hcp copper; DFT (LDA); V/N 10.9 Å3/atom; vs measured: Cu (Fm-3m): volume 11.50 Å³/atom (diffraction)
bcc Fe [Im-3m], (111) surface, 12.2 Å film; PW91; work function Φ 3.45 eV; vs measured: work function 4.81 eV (bcc, single crystal, (111) face, photoemission)
pyrite-type NiAs2 [Pa-3]; DFT (PBEsol); density of states within about 0.4 eV of the Fermi energy 0.312 states/eV per atom
SrCaTe2 [P4/mmm]; MACE-MPA-0 (machine-learned potential); V/N 35.5 Å3/atom
Co4GeSi3 [R3], neutral N interstitial, 32-atom cell, from the pure elements; PET-OMat-S (machine-learned potential); E_form 2.34 eV
CoFe3 [Pmma, No. 51], nickel substitutional on cobalt, doped with 25% nickel; DFT (PBE); density of states within about 0.4 eV of the Fermi energy 0.738 states/eV per atom; spin polarization ratio near the Fermi energy -21.08 %; net μ_spin per cell 36.3 Bohr magnetons; largest on-site spin moment 2.731 Bohr magnetons
HgTe [I-4m2], (100) surface, 14.7 Å film; DFT (LDA) (remark: doubtful: it includes the strain energy of another functional's geometry); surface energy γ 0.29 J/m2
Al2NP [R-3m, No. 166], silicon substitutional on nitrogen, on 1 of 7 sublattice sites; DFT (r2SCAN) (remark: doubtful: it includes the strain energy of another functional's geometry); ΔE_sub 2.43 eV
(11-20) GaAlO3 surface [R3c, No. 161], 4.9-Å-thick slab; DFT (PBE); electron affinity (EA) 4.66 eV
cadmium germanium nitride, (11-20) thin film, thickness: approx. 8 Å, indexing: ordered cell, substitution: Pb for outermost Cd; DFT (PBE); calculated lowest direct band-gap energy E_dir 0.488 eV
(11-20) Si2CGe surface [R3m, No. 160], 3.6-Å-thick slab; PET-OMat-S (machine-learned potential); surface energy γ 0.81 J/m2
SnTiZr2N4Cl4 [Fmm2, No. 42], hafnium substitutional on zirconium, on 1 of 6 sublattice sites; PBE+D3(BJ); cell parameter a 6.973 Å; lattice constant b 8.103 Å; cell parameter along the c axis 16.11 Å; average nearest-neighbor distance at the 4-coordinate dopant site 2.126 Å; change in average atomic volume -0.097 %
In2PAs [Pmn21, No. 31], selenium substitutional on arsenic, on 1 of 8 sublattice sites; DFT (r2SCAN) (remark: doubtful); ΔE_sub 0.04 eV
(001) alpha-HgNa surface, 5.3-Å-thick slab; DFT (PBEsol); density of states within about 0.2 eV of the Fermi energy 0.383 states/eV per atom
(11-20) GaInPAs surface [R3m, No. 160], 6.2-Å-thick slab; HSE06@PBE; ionisation energy 5.50 eV
(11-20) AlInN2 surface [P3m1, No. 156], 8.3-Å-thick slab; PBE+D3; electron affinity (EA) 4.33 eV